Simulation summary

Calculations on L10-ordered MnGa (at a pressure of 9 GPa) with PBE yield a change in volume of -5.504 %.
Calculations on monoclinic ordered In0.5Al0.5P0.5As0.5 (Pm) with LDA yield a hole mass (harmonic mean over directions) of 0.179 m_e.
Calculations on monoclinic ordered Sc0.25Ga0.25Al0.5N (Cm) with r²SCAN yield a computed band gap of 3.5 eV.
Calculations on an isolated sheet of CrTaS4 with PBE (remark: not the ground state) yield a work function of 5.6 eV.
With SevenNet-0 (machine-learned potential), we obtain for orthorhombic GeSc2STe3 (Imm2) (remark: doubtful: it relaxed to a cell whose proportions differ from the given one's by over 8%) an energy of formation of -0.9 eV/atom.
With WC, we obtain for GaAlO3 (R32) a volume of 9 Å³/atom.
With PET-OMat-S (machine-learned potential), we obtain for tetragonal V2HfCN2 (I4/mmm) a lowest optical phonon at the zone centre (negative if imaginary) of 56.91 cm⁻¹.
Calculations on Ti2CN (R-3m) (-1% biaxial strain in the (0001) plane) with CHGNet 0.3.0 (machine-learned potential) yield an energy relative to the unstrained cell of 2.220 meV/atom and a mean in-plane stress, positive in tension of -3.590 GPa.
With PET-OMat-S (machine-learned potential), we obtain for tetragonal PtRh4Al5 (P4/m) a shear modulus (Hill average) of 78.08 GPa, a Young's modulus (Hill average) of 205.7 GPa, an elastic constant C11 of 295.7 GPa, an elastic constant C12 of 104.8 GPa, an elastic constant C13 of 164.7 GPa and an elastic constant C33 of 225.9 GPa.
Calculations on TaNbC (P3m1) with LDA yield a density of states within about 0.2 eV of the Fermi level of 0.290 states/eV per atom and a mean Fermi velocity of 3.271 10⁵ m/s.
Calculations on tetragonal Fe5Co4Pt (P4/mmm) with PBEsol yield a net moment of 2.1 μB/atom.
Experiment gives GeTe (R3m) a bulk modulus of 36.7 GPa (resonant ultrasound spectroscopy at room temperature). With PET-OMat-S (machine-learned potential), we obtain for hexagonal GeTe (P63/mmc) a bulk modulus of 46 GPa.
With MACE-MPA-0+D3(BJ) (machine-learned potential), we obtain for rhombohedral LuAl3O6 (R3) (remark: without LO-TO splitting) a top optical phonon of 737 cm-1.
With mBJ, we obtain for tetragonal MgCr2O4 (I41/amd) a mean electron mass of 1.96 m_e.
With PBEsol, we obtain for orthorhombic MgZnSiO4 (Imma) (-2.4% axial strain in the [010] direction) an energy relative to the unstrained cell of 4.607 meV/atom and a uniaxial stress, positive in tension of -6.306 GPa.
Calculations on Ba-122 (BaFe2As2) with PBEsol (remark: doubtful: it includes the strain energy of another functional's geometry) yield an energy of formation of -0.6 eV/atom.